{"formula": "Y2OS2", "sg": "P21/c", "xc": "an optimally tuned hybrid with spin-orbit coupling", "calculated band gap [eV]": 4.11}
{"formula": "K3GdI6", "sg": "P21/c", "xc": "hybrid DFT (HSE06)", "calculated band gap [eV]": 4.21}
{"formula": "HgAg2SiSe2S2", "sg": "C2", "xc": "DD-r2SCANH with spin-orbit coupling", "calculated band gap [eV]": 1.52}
{"formula": "K3NaSn3Se8", "sg": "P4/nbm", "xc": "hybrid DFT (HSE06)", "calculated band gap [eV]": 2.40, "expt.": "K3NaSn3Se8 (tetragonal): band gap 2.2 eV"}
{"formula": "orthorhombic GeS", "sg": "Pnma", "xc": "DD-RSH-CAM with spin-orbit coupling", "calculated band gap [eV]": 1.72, "expt.": "band gap 1.8 eV (300 K)"}
{"formula": "tetragonal Nb2Bi2PbO9", "xc": "an optimally tuned hybrid with spin-orbit coupling", "calculated band gap [eV]": 2.42, "expt.": "Nb2Bi2PbO9 (Cmc21): band gap 2.88 eV"}
{"formula": "ordered Zr0.5Ti0.5O2", "sg": "P21212", "xc": "DD-RSH-CAM with spin-orbit coupling", "calculated band gap [eV]": 5.37, "expt.": "Zr0.5Ti0.5O2 (alloy, Pbcn): band gap 3.65 eV (diffuse reflectance at room temperature)"}
{"formula": "Cd2MgTe3", "sg": "Cc", "xc": "DD-r2SCANH with spin-orbit coupling", "calculated band gap [eV]": 2.32}
{"formula": "α-Al2O3", "xc": "r2SCANh", "calculated band gap [eV]": 8.17, "expt.": "band gap 8.7 eV (hR10, ceramic, >99% purity)"}
{"formula": "ordered Ta0.5Nb0.5O2", "sg": "P21", "xc": "hybrid DFT (HSE06)", "calculated band gap [eV]": 1.17}
{"formula": "CuNa2O2", "sg": "Immm", "xc": "DFT (r2SCAN)", "calculated band gap [eV]": 1.27}
{"formula": "Sc6TeO12", "sg": "R-3", "xc": "hybrid DFT (HSE06)", "calculated band gap [eV]": 5.41}
{"formula": "Mn6MgO12", "sg": "Cc", "xc": "hybrid DFT (HSE06)", "calculated band gap [eV]": 2.81}
{"formula": "Ba3GeO5", "sg": "I4/mcm", "xc": "hybrid DFT (HSE06)", "calculated band gap [eV]": 4.55}
{"formula": "monoclinic NbAlO4", "xc": "hybrid DFT (HSE06)", "calculated band gap [eV]": 5.12}
{"formula": "SiC2N6H12F6", "sg": "C2/m", "xc": "hybrid DFT (HSE06)", "calculated band gap [eV]": 6.76}